Computed values

- orthorhombic RuNiCuAl₃ [Cmcm]: PBEsol calculated VBM–CBM gap 0.00 eV
- RbO4Cl [F-43m]: HSE06 calculated smallest valence-to-conduction band gap at the same k-point 6.927 eV
- trigonal InAl₂P₂N [P3m1]: PBEsol (remark: without LO-TO splitting) highest Γ-point phonon frequency 526 cm-1
- Bi2Te2S, sheet: r2SCAN (remark: without LO-TO splitting) highest Γ-point phonon frequency 228 cm-1
- HfZrTa2O8 [C222]: PBEsol calculated VBM–CBM gap 0.00 eV
- rhombohedral Nb₅CN₄ [R3̄m], under 20 GPa: r²SCAN+D3(BJ) calculated VBM–CBM gap 0.00 eV
- Mg2SnZrS2O4 [I4/m]: HSE06@PBE calculated smallest valence-to-conduction band gap at the same k-point 3.479 eV
- InGaAl2N4 [Pm]: PBE direction-averaged hole mass mh (harmonic mean) 0.559 m0
- CoNiAl2 [P4/mmm]: PET-OMat-S (machine-learned potential) V/N 11.8 Å3/atom
- tetragonal PbCdH₄ [P4/mmm], under 6 GPa: LDA V/N 10.8 Å3/atom
- tetragonal NiMo [P4/mmm]: PBEsol formation enthalpy -0.01 eV per atom
- SnPbGa2P2As2 [Cm]: PET-MAD-S 1.6 (machine-learned potential) shear modulus (VRH average) 28.22 GPa, E_Hill 73.33 GPa, isotropic Poisson ratio (VRH) 0.299, vL (polycrystal) 3.917 km/s, aggregate shear-wave velocity VS 2.096 km/s, θD from elastic constants 249.2 K
- MgZnO2 [Cm], -1.5% biaxial strain in the (001) plane: PBEsol calculated smallest valence-to-conduction band gap at the same k-point 1.905 eV [experimental value: MgZnO2 (alloy, P63mc): band gap 4.5 eV (film)]
- Co2NiSi6 [I4/mmm], +2.4% biaxial strain in the (001) plane, other dimensions held: LDA DOS near EF (about ±0.2 eV) 0.287 states/eV per atom
- tetragonal SrAl₄ [I4/mmm], in the unit cell of SrGa₄: PBEsol ρλ along the c-axis 47.91 10⁻¹⁶ Ω m²
- orthorhombic CrMn₂Ni₃P₃ [Amm2], (010) plane strained biaxially by -2%: PBEsol DOS near EF (about ±0.2 eV) 0.771 states/eV per atom, spin polarization ratio near the Fermi energy -24.71 %, maximum spin magnetic moment on a single atom 2.357 Bohr magnetons, strain energy 8.527 meV per atom, mean in-plane stress (negative in compression) -6.192 GPa
- monoclinic ordered InBr₀.₅I₀.₅ [Cm], (001) plane strained biaxially by +1%: HSE06@PBE calculated smallest valence-to-conduction band gap at the same k-point 1.046 eV
- orthorhombic Ca₂Ge, (001) plane strained biaxially by -1.5%: r2SCAN d_max from Ge to its first coordination shell 3.540 Å, strain along the (001) plane normal 1.058 %
- tetragonal Sr₂TiBiSe₆ [P4/mmm]: WC DOS near EF (about ±0.2 eV) 0.475 states/eV per atom
- α-Ti: PET-OMat-S (machine-learned potential) single-crystal elastic constant C44 46.54 GPa [experimental value: C44 47 GPa (hcp alpha, single crystal, ultrasonic)]
- double perovskite Ba₂ScTaO₆ [Fm3̄m]: r2SCAN calculated smallest valence-to-conduction band gap at the same k-point 3.619 eV [experimental value: band gap 4.66 eV (powder, diffuse reflectance)]
- trigonal Si₆GeSn₅ [P3m1]: MS2 V/N 26.0 Å3/atom
- tetragonal PbZnSSe [P4/mmm]: PBEsol formation enthalpy -0.35 eV per atom
- trigonal ordered Cd₀.₅Zn₀.₅S₀.₅Se₀.₅ [P3m1]: PBEsol (remark: without LO-TO splitting) highest Γ-point phonon frequency 298 cm-1